Within r²SCAN, LiMoRuGa in F-43m is found to have a phonon cutoff frequency of 454 cm^-1, an average phonon frequency of 249 cm^-1, an equivalent Debye temperature for the first phonon frequency moment of 477 K, a largest phonon band gap of 162 cm^-1, a ZPE of 46.2 meV per atom and a specific heat capacity at constant volume c$_{V}$ (T = 298 K) of 0.318 J/(g K).

Within r²SCAN, half-Heusler LiAlGe is found to have a phonon cutoff frequency of 423 cm^-1, an ω$_{LO}$,max at Γ of 354 cm^-1, an average phonon frequency of 254 cm^-1, an equivalent Debye temperature for the first phonon frequency moment of 488 K, a largest phonon band gap of 38 cm^-1 and a ZPE of 47.3 meV per atom.

As measured, TaV2 (Fd-3m) has a Debye temperature of 295 K (polycrystal, from elastic constants, resonant ultrasound spectroscopy). Within r²SCAN, C15 TaV$_{2}$ is found to have a phonon cutoff frequency of 361 cm^-1, an average phonon frequency of 187 cm^-1, an equivalent Debye temperature for the first phonon frequency moment of 359 K, a largest phonon band gap of 8 cm^-1, a ZPE of 34.8 meV per atom and a specific heat capacity at constant volume c$_{V}$ (T = 298 K) of 0.246 J/(g K).

Within r²SCAN, monoclinic CuAlTeS in No. 9 is found to have a phonon cutoff frequency of 450 cm^-1, an ω$_{LO}$,max at Γ of 450 cm^-1, an average phonon frequency of 200 cm^-1, an equivalent Debye temperature for the first phonon frequency moment of 384 K, a largest phonon band gap of 35 cm^-1 and a ZPE of 37.2 meV per atom.

Within r2SCAN+rVV10, orthorhombic Sr$_{2}$MgAs$_{2}$ in No. 36 is found to have a phonon cutoff frequency of 308 cm^-1, an ω$_{LO}$,max at Γ of 308 cm^-1, an average phonon frequency of 147 cm^-1, an equivalent Debye temperature for the first phonon frequency moment of 282 K, a largest phonon band gap of 23 cm^-1 and a ZPE of 27.3 meV per atom.

rhombohedral CaHf(SO$_{4}$)$_{3}$ in No. 161 was studied in r²SCAN, where its phonon cutoff frequency equals 1356 cm^-1, its average phonon frequency equals 502 cm^-1, its equivalent Debye temperature for the first phonon frequency moment equals 964 K, its largest phonon band gap equals 288 cm^-1, its ZPE equals 93.5 meV per atom and its specific heat capacity at constant volume c$_{V}$ (T = 298 K) equals 0.539 J/(g K).

rhombohedral Sr$_{4}$RuO$_{6}$ in No. 167 was studied in r²SCAN, where its phonon cutoff frequency equals 581 cm^-1, its average phonon frequency equals 275 cm^-1, its equivalent Debye temperature for the first phonon frequency moment equals 527 K, its largest phonon band gap equals 0 cm^-1, its ZPE equals 51.1 meV per atom and its specific heat capacity at constant volume c$_{V}$ (T = 298 K) equals 0.424 J/(g K).

When Ba3ZnRu2O9 (P63/mmc) is measured, the Debye temperature is 390 K (polycrystal, calorimetric, heat capacity). Within r²SCAN, Ba3ZnRu2O9 in P-3m1 is found to have a phonon cutoff frequency of 732 cm^-1, an average phonon frequency of 298 cm^-1, an equivalent Debye temperature for the first phonon frequency moment of 571 K, a largest phonon band gap of 51 cm^-1, a ZPE of 55.3 meV per atom and a specific heat capacity at constant volume c$_{V}$ (T = 298 K) of 0.373 J/(g K).

Within r²SCAN, orthorhombic YSF (yttrium sulfofluoride) in No. 62 is found to have a phonon cutoff frequency of 477 cm^-1, an average phonon frequency of 226 cm^-1, an equivalent Debye temperature for the first phonon frequency moment of 433 K, a largest phonon band gap of 0 cm^-1, a ZPE of 41.9 meV per atom and a specific heat capacity at constant volume c$_{V}$ (T = 298 K) of 0.477 J/(g K).

orthorhombic Sr$_{2}$ZrO$_{4}$ in No. 55 was studied in r²SCAN, where its phonon cutoff frequency equals 631 cm^-1, its average phonon frequency equals 293 cm^-1, its equivalent Debye temperature for the first phonon frequency moment equals 563 K, its largest phonon band gap equals 0 cm^-1, its ZPE equals 54.6 meV per atom and its specific heat capacity at constant volume c$_{V}$ (T = 298 K) equals 0.438 J/(g K).

monoclinic ordered TiGe$_{0.5}$Si$_{0.5}$ in No. 11 was studied in r²SCAN (remark: may be too low, without LO-TO splitting), where its phonon cutoff frequency equals 460 cm^-1.

Within r2SCAN+rVV10, monoclinic C$_{8}$H$_{14}$O$_{12}$Sr$_{2}$ in No. 14 is found to have a phonon cutoff frequency of 3640 cm^-1, an ω$_{LO}$,max at Γ of 3640 cm^-1, an average phonon frequency of 1017 cm^-1, an equivalent Debye temperature for the first phonon frequency moment of 1952 K, a largest phonon band gap of 1320 cm^-1 and a ZPE of 189.2 meV per atom.

Within r²SCAN, cubic spinel zinc thioindate is found to have a phonon cutoff frequency of 357 cm^-1, an average phonon frequency of 195 cm^-1, an equivalent Debye temperature for the first phonon frequency moment of 375 K, a largest phonon band gap of 11 cm^-1, a ZPE of 36.3 meV per atom and a specific heat capacity at constant volume c$_{V}$ (T = 298 K) of 0.378 J/(g K).

Within r²SCAN, L12-ordered CoPt$_{3}$ is found to have a phonon cutoff frequency of 221 cm^-1, an average phonon frequency of 136 cm^-1, an equivalent Debye temperature for the first phonon frequency moment of 262 K, a largest phonon band gap of 0 cm^-1, a ZPE of 25.4 meV per atom and a specific heat capacity at constant volume c$_{V}$ (T = 298 K) of 0.149 J/(g K).

orthorhombic KCuHfS$_{3}$ in No. 63 was studied in r²SCAN, where its phonon cutoff frequency equals 344 cm^-1, its average phonon frequency equals 184 cm^-1, its equivalent Debye temperature for the first phonon frequency moment equals 354 K, its largest phonon band gap equals 0 cm^-1, its ZPE equals 34.3 meV per atom and its specific heat capacity at constant volume c$_{V}$ (T = 298 K) equals 0.366 J/(g K).

Within r²SCAN, orthorhombic Y$_{3}$Zn$_{11}$ in No. 71 is found to have a phonon cutoff frequency of 240 cm^-1, an average phonon frequency of 136 cm^-1, an equivalent Debye temperature for the first phonon frequency moment of 262 K, a largest phonon band gap of 0 cm^-1, a ZPE of 25.4 meV per atom and a specific heat capacity at constant volume c$_{V}$ (T = 298 K) of 0.340 J/(g K).

Within r²SCAN, Nb4CoP in P4/mcc is found to have a phonon cutoff frequency of 349 cm^-1, an average phonon frequency of 199 cm^-1, an equivalent Debye temperature for the first phonon frequency moment of 382 K, a largest phonon band gap of 0 cm^-1, a ZPE of 37.1 meV per atom and a specific heat capacity at constant volume c$_{V}$ (T = 298 K) of 0.298 J/(g K).

Within r²SCAN, orthorhombic TiRhSi in No. 62 is found to have a phonon cutoff frequency of 420 cm^-1, an average phonon frequency of 237 cm^-1, an equivalent Debye temperature for the first phonon frequency moment of 454 K, a largest phonon band gap of 59 cm^-1, a ZPE of 44.0 meV per atom and a specific heat capacity at constant volume c$_{V}$ (T = 298 K) of 0.370 J/(g K).

Sr3Co(CN)3 in P63/m was studied in r²SCAN, where its phonon cutoff frequency equals 1781 cm^-1, its average phonon frequency equals 433 cm^-1, its equivalent Debye temperature for the first phonon frequency moment equals 830 K, its largest phonon band gap equals 1028 cm^-1, its ZPE equals 80.4 meV per atom and its specific heat capacity at constant volume c$_{V}$ (T = 298 K) equals 0.460 J/(g K).

Within r²SCAN, BaNiGe in Pnma is found to have a phonon cutoff frequency of 313 cm^-1, an average phonon frequency of 134 cm^-1, an equivalent Debye temperature for the first phonon frequency moment of 258 K, a largest phonon band gap of 19 cm^-1, a ZPE of 25.0 meV per atom and a specific heat capacity at constant volume c$_{V}$ (T = 298 K) of 0.266 J/(g K).

orthorhombic Cu$_{2}$SiSe$_{2}$S in No. 36 was studied in r²SCAN, where its phonon cutoff frequency equals 464 cm^-1, its ω$_{LO}$,max at Γ equals 464 cm^-1, its average phonon frequency equals 197 cm^-1, its equivalent Debye temperature for the first phonon frequency moment equals 379 K, its largest phonon band gap equals 67 cm^-1 and its ZPE equals 36.7 meV per atom.

Within r²SCAN, SrCu2(BO3)2 in I-42m is found to have a phonon cutoff frequency of 1424 cm^-1, an ω$_{LO}$,max at Γ of 1401 cm^-1, an average phonon frequency of 480 cm^-1, an equivalent Debye temperature for the first phonon frequency moment of 921 K, a largest phonon band gap of 244 cm^-1 and a ZPE of 89.3 meV per atom.

Within r²SCAN, rhombohedral Ba$_{7}$Nb(BO$_{3}$)$_{6}$ in No. 148 is found to have a phonon cutoff frequency of 1347 cm^-1, an ω$_{LO}$,max at Γ of 1347 cm^-1, an average phonon frequency of 440 cm^-1, an equivalent Debye temperature for the first phonon frequency moment of 844 K, a largest phonon band gap of 165 cm^-1 and a ZPE of 81.8 meV per atom.

Within r²SCAN, hexagonal NdNiAl in No. 189 is found to have a phonon cutoff frequency of 322 cm^-1, an average phonon frequency of 157 cm^-1, an equivalent Debye temperature for the first phonon frequency moment of 301 K, a largest phonon band gap of 39 cm^-1, a ZPE of 29.2 meV per atom and a specific heat capacity at constant volume c$_{V}$ (T = 298 K) of 0.308 J/(g K).

triclinic MoC$_{4}$O$_{4}$F$_{6}$ in No. 2 was studied in r2SCAN+U+rVV10, where its phonon cutoff frequency equals 1688 cm^-1, its ω$_{LO}$,max at Γ equals 1688 cm^-1, its average phonon frequency equals 573 cm^-1, its equivalent Debye temperature for the first phonon frequency moment equals 1099 K, its largest phonon band gap equals 228 cm^-1 and its ZPE equals 106.5 meV per atom.

orthorhombic CsSc(SeO$_{3}$)$_{2}$ in No. 62 was studied in r²SCAN, where its phonon cutoff frequency equals 893 cm^-1, its ω$_{LO}$,max at Γ equals 893 cm^-1, its average phonon frequency equals 330 cm^-1, its equivalent Debye temperature for the first phonon frequency moment equals 634 K, its largest phonon band gap equals 143 cm^-1 and its ZPE equals 61.5 meV per atom.

monoclinic K$_{2}$LiBO$_{3}$ in No. 5 was studied in r²SCAN, where its phonon cutoff frequency equals 1335 cm^-1, its ω$_{LO}$,max at Γ equals 1335 cm^-1, its average phonon frequency equals 415 cm^-1, its equivalent Debye temperature for the first phonon frequency moment equals 797 K, its largest phonon band gap equals 250 cm^-1 and its ZPE equals 77.3 meV per atom.

LiMnAsO4 in Pnma was studied in r2SCAN+U, where its phonon cutoff frequency equals 895 cm^-1, its ω$_{LO}$,max at Γ equals 895 cm^-1, its average phonon frequency equals 370 cm^-1, its equivalent Debye temperature for the first phonon frequency moment equals 710 K, its largest phonon band gap equals 233 cm^-1 and its ZPE equals 68.8 meV per atom.

Within r²SCAN, orthorhombic Nb$_{3}$SiC in No. 63 is found to have a phonon cutoff frequency of 688 cm^-1, an average phonon frequency of 302 cm^-1, an equivalent Debye temperature for the first phonon frequency moment of 580 K, a largest phonon band gap of 105 cm^-1, a ZPE of 56.2 meV per atom and a specific heat capacity at constant volume c$_{V}$ (T = 298 K) of 0.321 J/(g K).

Ba2YIrO6 in Fm-3m was studied in r²SCAN (remark: may be too low, without LO-TO splitting), where its phonon cutoff frequency equals 779 cm^-1.

monoclinic Rb$_{3}$InS$_{3}$ in No. 12 was studied in r2SCAN+rVV10, where its phonon cutoff frequency equals 359 cm^-1, its ω$_{LO}$,max at Γ equals 359 cm^-1, its average phonon frequency equals 132 cm^-1, its equivalent Debye temperature for the first phonon frequency moment equals 253 K, its largest phonon band gap equals 62 cm^-1 and its ZPE equals 24.5 meV per atom.

RbSb2F7 in P21/c was studied in r2SCAN+rVV10, where its phonon cutoff frequency equals 572 cm^-1, its average phonon frequency equals 226 cm^-1, its equivalent Debye temperature for the first phonon frequency moment equals 434 K, its largest phonon band gap equals 16 cm^-1, its ZPE equals 42.1 meV per atom and its specific heat capacity at constant volume c$_{V}$ (T = 298 K) equals 0.475 J/(g K).